| compound | space group | observed | theory | volume [Å³/atom] |
|---|---|---|---|---|
| MgWC2 | R-3m | - | DFT (r2SCAN) | 10.8 |
| Ti₂AuN MAX phase | - | - | DFT (r2SCAN) | 13.4 |
| CsTlPo$_{4}$ | P4/mmm | - | DFT-PBE | 45.3 |
| ThMgAsN | P4/nmm | - | hybrid DFT (HSE06) | 20.0 |
| AlGeO(BO$_{3}$) | Pnma | - | DFT (r2SCAN) | 10.9 |
| Cs$_{2}$YAcS$_{4}$ | R$\bar{3}$m | - | DFT (r2SCAN) | 32.2 |
| Ag$_{3}$IrTa$_{2}$S$_{6}$ | R$\bar{3}$m | - | r²SCAN+rVV10 | 18.9 |
| Na$_{32}$PdO$_{15}$ | P4/mmm | - | DFT (r2SCAN) | 14.5 |
| Sc3CS2 | R-3m | - | DFT (r2SCAN) | 16.3 |
| cotunnite-type SnCl2 | Pnma | volume = 26.49 Å³/atom (diffraction) | optB86b-vdW | 25.9 |
| BaZnSbF | P4/nmm | volume = 24.08 Å³/atom (293 K, diffraction) | hybrid DFT (HSE06) | 24.4 |
| ScMgIn$_{4}$ | P4/mmm | - | DFT-PBE | 23.4 |